Simulation summary

crystal	space group	case	method	remark	result	observed
B2 CuPd	-	+2% uniaxial strain along [110]	DFT-LDA	-	mean Fermi velocity 3.672 10⁵ m/s; energy relative to the unstrained cell 2.392 meV/atom; uniaxial stress, positive in tension 2.959 GPa	-
hcp La	P63/mmc	-	r2SCAN meta-GGA	doubtful	mean Fermi velocity 3.058 10⁵ m/s	-
Mo2NbZr	Fm-3m	-	DFT (PBE)	-	mean Fermi velocity 5.546 10⁵ m/s	-
Ag	Fm-3m	-	DFT (PBE)	-	mean Fermi velocity 13.90 10⁵ m/s; shear modulus (Hill average) 27.86 GPa; Young's modulus (Hill average) 75.86 GPa; elastic constant C11 111.3 GPa; elastic constant C12 81.18 GPa; elastic constant C44 42.05 GPa	shear modulus 30.3 GPa (293 K, isotropic aggregate), Young's modulus 79 GPa (fcc), C11 119 GPa (single crystal), C12 93 GPa (single crystal, 300 K), C44 45.5 GPa (cubic, single crystal, 298 K, adiabatic)
C2MoW	P-3m1	-	DFT-LDA	doubtful	mean Fermi velocity 3.640 10⁵ m/s	-
Au2InPd	P3m1	-	DFT (PBE)	doubtful	mean Fermi velocity 7.746 10⁵ m/s	-
D022 VAl3	I4/mmm	+3% uniaxial strain along [110]	r²SCAN+D3(BJ)-ATM	-	mean Fermi velocity 2.207 10⁵ m/s; energy relative to the unstrained cell 11.84 meV/atom; uniaxial stress, positive in tension 8.501 GPa	-
rock-salt SeZn	-	-	DFT (PBEsol)	-	mean Fermi velocity 5.150 10⁵ m/s; energy relative to the zinc blende structure 257.3 meV/atom	-
alpha′-Ag3In	Pm-3m	-	DFT-LDA	-	mean Fermi velocity 12.48 10⁵ m/s	-
CsCl-type AlRu	-	-	DFT (PBE)	doubtful	mean Fermi velocity 5.376 10⁵ m/s	-
AgCu2Ru	P4/mmm	-	DFT (PBE)	doubtful	mean Fermi velocity 4.254 10⁵ m/s	-
AsBInN	R3m	-	r2SCAN meta-GGA	-	mean Fermi velocity 10.10 10⁵ m/s	-
Cu2NiPt	I4/mmm	-	DFT (PBE)	-	mean Fermi velocity 3.089 10⁵ m/s	-
cubic O3Re	-	at 10 GPa	DFT (PBEsol)	-	mean Fermi velocity 9.058 10⁵ m/s; Drude plasma energy (mean over directions) 5.985 eV; resistivity times mean free path, ρλ (mean over directions) 12.73 10⁻¹⁶ Ω m²	O3Re (Pm-3m) at ambient pressure: plasma energy 5.5 eV
CoCu2Ti	P4mm	-	optB88-vdW	-	mean Fermi velocity 2.658 10⁵ m/s	-
AuCu3-type In3Y	Pm-3m	at 4 GPa	r2SCAN meta-GGA	doubtful	mean Fermi velocity 7.126 10⁵ m/s	-
AgAl	P-3m1	-	DFT (PBEsol)	-	mean Fermi velocity 8.559 10⁵ m/s; Drude plasma energy (mean over directions) 6.679 eV; Drude plasma energy (in the basal plane) 7.056 eV; Drude plasma energy (along c) 5.852 eV; resistivity times mean free path, ρλ (mean over directions) 11.76 10⁻¹⁶ Ω m²; resistivity times mean free path, ρλ (in the basal plane) 10.36 10⁻¹⁶ Ω m²	-
hcp Re	P63/mmc	-1.2% biaxial strain in the (0001) plane	r2SCAN meta-GGA	doubtful	mean Fermi velocity 5.707 10⁵ m/s	-
nickeline (AsNi)	-	+1% biaxial strain in the (0001) plane	r2SCAN meta-GGA	doubtful	mean Fermi velocity 5.691 10⁵ m/s	-
TaAgCo2	P4/mmm	-	DFT (PBEsol)	-	mean Fermi velocity 4.224 10⁵ m/s; shear modulus (Hill average) 108.7 GPa; Young's modulus (Hill average) 281.9 GPa; elastic constant C11 356.5 GPa; elastic constant C12 135.1 GPa; elastic constant C13 196.6 GPa	-
NaSn	P4/mmm	on the lattice of NaBi	DFT (PBEsol)	-	mean Fermi velocity 9.794 10⁵ m/s	-
HfN2Ti	P-6m2	-	DFT-LDA	doubtful	mean Fermi velocity 4.260 10⁵ m/s	-
Ir3Rh	P-6m2	-	DFT (PBE)	doubtful	mean Fermi velocity 4.648 10⁵ m/s	-
S2SbTa	P-6m2	-	r2SCAN meta-GGA	doubtful	mean Fermi velocity 8.364 10⁵ m/s	-
N2TiZr	P-6m2	on the lattice of HfZrN2	DFT (PBE)	doubtful	mean Fermi velocity 3.730 10⁵ m/s	-
AgAlCu2	P-6m2	on the lattice of AgCu2Sn	DFT (PBE)	doubtful	mean Fermi velocity 9.309 10⁵ m/s	-
LaS	P63/mmc	-	DFT (PBEsol)	-	mean Fermi velocity 3.752 10⁵ m/s	-
NiPtRu2	P-6m2	-	DFT-LDA	-	mean Fermi velocity 3.211 10⁵ m/s	-
CuPt	P-6m2	-	r2SCAN meta-GGA	-	mean Fermi velocity 7.891 10⁵ m/s; Drude plasma energy (mean over directions) 7.103 eV; Drude plasma energy (in the basal plane) 7.893 eV; Drude plasma energy (along c) 5.173 eV; resistivity times mean free path, ρλ (mean over directions) 8.155 10⁻¹⁶ Ω m²; resistivity times mean free path, ρλ (in the basal plane) 6.787 10⁻¹⁶ Ω m²	-
Al2TaZr	P4/mmm	-	DFT (PBEsol)	doubtful	mean Fermi velocity 4.927 10⁵ m/s	-
Hg2Ir	P4/mmm	-	r2SCAN meta-GGA	doubtful	mean Fermi velocity 7.348 10⁵ m/s	-
L12 Pt3Ag	Pm-3m	-	DFT (PBEsol)	-	mean Fermi velocity 4.320 10⁵ m/s; Drude plasma energy (mean over directions) 6.571 eV; resistivity times mean free path, ρλ (mean over directions) 6.831 10⁻¹⁶ Ω m²	-